When SnZnS2 [P4/mmm, #123] is calculated with PET-OMAD-S (machine-learned potential), the volume per atom is 19.7 A^3/atom. We ran PBEsol on Hf2S [P63/mmc, #194] (-2.4% (0001) biaxial strain) and found that its density of states N(E) averaged over approximately E_F ± 0.2 eV is 0.470 states/eV per atom, its elastic strain energy is 17.12 meV atom⁻¹ and its mean in-plane stress σ_∥ (positive = tensile) is -6.032 GPa. We ran GFN1-xTB (tight binding) on ordered In0.5Ga0.375Al0.125N [Pm, #6] and found that its bulk modulus B is 87 GPa. We ran PET-MAD-S 1.6 (machine-learned potential) on ordered LiCa2Hg0.5Cd0.5 [R-3m, #166] and found that its min. optical phonon freq. at Γ (imag. as negative) is 48.48 1/cm. We ran PBEsol on a nanosheet of PtSSe (remark: doubtful) and found that its IP is 6.05 eV. When ordered HgS0.8Te0.2 [I-4m2, #119] is calculated with PET-OMat-S (machine-learned potential), the formation enthalpy is -0.12 eV per atom. We ran r2SCAN on GeSb2Se2Te2 [I-4m2, #119] and found that its formation enthalpy is -0.04 eV per atom. We ran SevenNet-0 (machine-learned potential) on Ru3Co2Ga5 [R-3m, #166] (+3% (0001) biaxial strain) and found that its elastic strain energy is 18.80 meV atom⁻¹ and its mean in-plane stress σ_∥ (positive = tensile) is 7.249 GPa. When rutile-type FeF2 is calculated with r2SCAN0, the calculated E_g is 4.75 eV. When Si-III is calculated with WC, the volume per atom is 18.1 A^3/atom. As measured, it has a volume of 18.26 Å³/atom (diffraction). When a nanosheet of SnPtS4 (+2% equibiaxial in-plane strain) is calculated with PBEsol, the IP is 6.37 eV. When TaNbO5 [I4mm, #107] is calculated with PBEsol (remark: doubtful: it includes the strain energy of another functional's geometry), the formation enthalpy is -2.59 eV per atom. We ran rev-vdW-DF2 on SiO2 [Cc, #9] (under uniaxial strain of -3.6% in the [010] direction, other dimensions fixed) and found that its elastic strain energy is 4.499 meV atom⁻¹ and its uniaxial stress (tension positive) is -2.778 GPa. When SnSiGe [Cm, #8] (-0.8% (100) biaxial strain) is calculated with PBE (remark: without LO-TO splitting), the highest Γ-point phonon frequency is 381 1/cm. We ran LDA on ordered Hf0.4Zr0.6N [I4/mmm, #139] and found that its formation enthalpy is -2.42 eV per atom. When WMo [Ama2] is calculated with PBEsol, the volume per atom is 15.7 A^3/atom. When ordered GaP0.75As0.25 [I-42m, #121] is calculated with PET-OMAD-S (machine-learned potential), the formation enthalpy is -0.38 eV per atom. When HfNbTi2Si4 [Pmmm, #47] (pressure: 7.5 GPa) is calculated with PBEsol, the maximum first-shell bond length around hafnium is 2.859 Å and the relative volume variation is -4.793 %. When Cr3AlN [Pm-3m, #221] (with the lattice vectors of Cr3GaN) is calculated with PBE, the total magnetic moment per atom is 0.00 μB/atom. We ran PBEsol on BaBeTe2 [P3m1, #156] and found that its formation enthalpy is -0.57 eV per atom. We ran PBE on a nanosheet of SnMoSe4 (with the lattice vectors of SnMoS4) and found that its calculated E_g is 0.00 eV. We ran PBE on ordered In0.5Ga0.5Te [I222, #23] (-1% (010) biaxial strain) and found that its volume per atom is 30.8 A^3/atom. We ran MACE-MPA-0 (machine-learned potential) on TaNb2W3C5 [Cm, #8] (-1% (010) biaxial strain) and found that its volume per atom is 11.7 A^3/atom. We ran r2SCAN on WTiCN [P-3m1, #164] (biaxially strained by +1.5% in the (0001) plane, cell otherwise fixed) (remark: doubtful: it includes the strain energy of another functional's geometry) and found that its elastic strain energy is -1.485 meV atom⁻¹.